Simulation summary

| Formula | Symmetry | Case | measured | Method | Remark | Result |
|---|---|---|---|---|---|---|
| GaAl4Sb5 | Imm2 | -0.75% biaxial strain in the (100) plane | - | PBEsol | doubtful | static dielectric constant 14.2 |
| C1 Hf2 S2 | I4/mmm | - | - | PBE+D3(BJ) | doubtful | near-Fermi-level density of states (DOS, window half-width ≈ 0.2 eV) 0.075 states/eV per atom |
| monoclinic Na2CO3 | - | uniaxial strain ∥ [001]: +3% | Na2CO3 (C2/m): a = 8.92, b = 5.245, c = 6.05 Å (single crystal, 295 K, single-crystal X-ray diffraction, on the paper's own axes); unstrained Na2CO3 (monoclinic, C2/m): density 2.532 g/cm³ | PBEsol | - | unit-cell parameter a 8.797 Å; unit cell dimension b 5.262 Å; unit cell dimension c 6.194 Å; calculated density 2.516 g/cm^3; ⟨dNN⟩ 1.679 Å; min. C–1NN distance 1.296 Å |
| HfLiGa | P-6m2 | - | - | PET-OMAD-S (machine-learned potential) | - | bulk elastic modulus 83 GPa |
| SnGe7S2Se6 | Pm | +0.8% biaxial strain in the (001) plane | - | PBEsol | - | hole effective mass (harmonic mean over directions) 0.535 m0 |
| Ni1 Sc3 Si3 | C2/m | under biaxial strain of -4.5% in the (001) plane | - | PBEsol | - | unit-cell parameter a 9.291 Å; unit cell dimension b 3.767 Å; unit cell dimension c 13.00 Å; calculated density 4.281 g/cm^3; ⟨dNN⟩ 2.452 Å; min. Ni–1NN distance 2.231 Å |
| ZrWTi2C4 | R-3m | +1.5% biaxial strain in the (0001) plane | - | PBEsol | - | (0001) out-of-plane strain -0.967 % |
| trigonal Te | - | - | C33 72.2 GPa (single crystal, 295 K, sound velocity), C44 31.2 GPa (trigonal, single crystal, constant electric field), Poisson's ratio 0.33 (hexagonal), longitudinal speed of sound 2610 m/s, transverse speed of sound 1.41 km/s (polycrystal, 98% dense, ultrasonic pulse-echo), Debye temperature 153 K (low temperature limit) | PBE | - | elastic constant C33 64.34 GPa; elastic constant C44 29.62 GPa; Poisson's ratio (Hill) 0.210; longitudinal sound velocity vl (polycrystalline) 2.583 km/s; polycrystalline transverse sound velocity 1.565 km/s; Debye characteristic temperature from elastic data 157.7 K |
| Cu1 Pb2 S3 | P-6 | - | - | PET-OMat-S (machine-learned potential) | - | GH 3.34 GPa; Hill-averaged Young's modulus 9.70 GPa; elastic constant C11 64.94 GPa; elastic constant C12 56.41 GPa; elastic constant C13 21.05 GPa; elastic constant C33 31.02 GPa |
| B1 In1 Sb2 | R3m | - | - | PET-OMAD-S (machine-learned potential) | - | cell volume per atom 25.1 Å³/atom |
| BaTaNb2O6 | Cm | - | - | LAK | - | near-Fermi-level density of states (DOS, window half-width ≈ 0.2 eV) 0.265 states/eV per atom |
| rock-salt MgO | - | under biaxial strain of +0.8% in the (111) plane | unstrained MgO (Fm-3m): band gap 7.8 eV | PBE | - | calculated VBM–CBM gap 4.31 eV |